DFT results

We ran DFT (r2SCAN) on Hf3InO [Cmcm] (-1.5% biaxial strain in the (001) plane) and found that its density of states within about 0.2 eV of the Fermi level is 0.412 states/eV per atom, its energy relative to the unstrained cell is 7.280 meV/atom and its mean in-plane stress, positive in tension is -4.634 GPa.

When Nb2Fe3Co [P63/mmc] is calculated with DFT (PBEsol), the volume is 12.4 Å³ per atom.

We ran BEEF-vdW on TiPt7 [I4/mmm] (-0.5% biaxial strain in the (001) plane) and found that its volume is 15.7 Å³ per atom.

When Co2PtPd [P4/nmm] is calculated with DFT (LDA), the lowest optical phonon at the zone centre (negative if imaginary) is 60.94 cm⁻¹.

We ran DFT (PBEsol) on Ag5Cu4 [I4/mmm] and found that its formation energy is 0.04 eV per atom.

We ran DFT (PBEsol) on Mg2P2O7 [P21/c] and found that its electron effective mass is 0.45 electron masses.

We ran rev-vdW-DF2 on bismuthinite (Bi2S3) (-2% uniaxial strain along [001]) and found that its volume is 24.7 Å³ per atom. In experiments on unstrained Bi2S3 (Pnma), the volume is 25.11 Å³/atom (diffraction).

We ran DFT (PBEsol) on Ti2Co2Pd2GaAl [P-4m2] (on the lattice of Mn2Co2Pd2GaAl) and found that its magnetic moment is 0.07 μB per atom.

When Au3Cu [Pm-3m] (+2% biaxial strain in the (110) plane) is calculated with hybrid DFT (HSE06) (remark: doubtful), the density of states within about 0.2 eV of the Fermi level is 0.267 states/eV per atom and the mean Fermi velocity is 10.52 10⁵ m/s.

We ran PBEsol+DMFT on HfZr3Mo2Si4 [Amm2] (+1% biaxial strain in the (001) plane) and found that its largest lasting moment of a d shell in the paramagnet is 0.088 μB, its largest instantaneous moment of a d shell is 1.744 μB and its mass enhancement of the quasiparticles is 1.061.

We ran WC on Ti5WRu4 [P4/mmm] (remark: doubtful: it includes the strain energy of another functional's geometry) and found that its formation energy is -0.63 eV per atom.

When TaW4Cr4 [I4/mmm] (at 6 GPa) is calculated with DFT (PBEsol), the volume is 13.7 Å³ per atom.

We ran HSE06+D3 on H3Se2 [P1] (at 2 GPa) and found that its longest distance from Se to its first shell of neighbours is 1.489 Å and its change in volume is -19.68 %.

We ran SevenNet-0 (machine-learned potential) on Ti6C5O [C2/m] and found that its bulk modulus is 257 GPa.

We ran DFT (r2SCAN) on MnCo3 [P63/mmc] and found that its magnetic moment is 2.23 μB per atom. As measured, Co0.75Mn0.25 (alloy, Fm-3m) has a saturation moment per atom of 0.5 μB (magnetisation).

When NbAl2Co [I4/mmm] (spins alternating (110) planes) is calculated with DFT (r2SCAN), the magnetic moment is 0.00 μB per atom.

We ran DFT (LDA) on LaIrGa5 [P4/mmm] (remark: doubtful: it includes the strain energy of another functional's geometry) and found that its formation energy is -0.56 eV per atom.

When Ca2NiGa3Al4 [P-4m2] is calculated with hybrid DFT (HSE06), the theoretical band gap is 0.00 eV.

We ran SevenNet-0 (machine-learned potential) on Y2Ni4AlGe3 [P-4m2] (-3% uniaxial strain along [100]) and found that its volume is 15.9 Å³ per atom.

We ran DFT (r2SCAN) on SrCuF4 [I4/mcm] and found that its magnetic moment is 0.17 μB per atom.

When HfZr3Co4 [Pmmm] is calculated with MACE-MPA-0 (machine-learned potential), the bulk modulus is 131 GPa.

We ran rev-vdW-DF2 on V2Se [P4/nmm] (+1.6% uniaxial strain along [001]) and found that its volume is 15.9 Å³ per atom.

When Sn2Pb9Si5 [R3m] is calculated with BEEF-vdW (remark: doubtful: it includes the strain energy of another functional's geometry), the formation energy is 0.37 eV per atom.

When SrAu2GeO4 [I222] is calculated with GW (G₀W₀@r²SCAN), the onset of strong absorption (10 per μm) is 3.338 eV, the reflectance at 589 nm is 17.75 %, the refractive index at 589 nm is 2.456, the extinction coefficient at 589 nm is 0.000, the refractive index at 193 nm is 1.987 and the extinction coefficient at 193 nm is 0.890.